First-principles data

At the PET-OMAD-S (machine-learned potential) level, cubic BAs in F4̄3m shows an average volume per atom of 13.6 A^3/atom. As measured, it has a volume of 13.63 Å³/atom (diffraction).
At the PET-OMAD-S (machine-learned potential) level, TiS in P-6m2 shows a B0 of 142 GPa.
At the LDA level, ordered Sc₀.₅Ga₀.₅N in R3̄m ((0001) biaxial strain, ε = +2%) shows a theoretical band gap Eg of 1.35 eV.
According to PBEsol, zinc-blende CdS in F4̄3m has a Poisson's ratio (Hill) of 0.372, a polycrystalline longitudinal sound velocity of 4.195 km/s, an isotropic aggregate VS of 1.896 km/s and a θD from elastic constants of 218.3 K. In experiments on CdS (P63mc), the Poisson's ratio is 0.38 and the transverse speed of sound is 1.8 km/s (300 K). In experiments on CdS (hexagonal, P63mc), the Debye temperature is 215 K. In experiments on CdS (hexagonal, point group 6mm, P63mc), the longitudinal speed of sound is 4500 m/s (single crystal, extensional mode).
According to r2SCAN, Pd in Fm-3m has a N(E) within ~0.2 eV of EF of 2.061 states/eV per atom and an average vF of 2.900 10⁵ m/s.
According to LDA, 2H-GaCuO₂ in P6₃/mmc (remark: doubtful) has a hole eff. mass (directional harmonic avg.) of 2.702 m₀.
At the PET-OMAD-S (machine-learned potential) level, Al₂RhRu in P4/mmm (1/1 SL) shows an average volume per atom of 13.1 A^3/atom.
According to r2SCAN, C in Fd3̄m (under 20 GPa) has an average volume per atom of 5.4 A^3/atom. Measurements on C (Fd-3m) at ambient pressure find a volume of 5.67 Å³/atom (diffraction).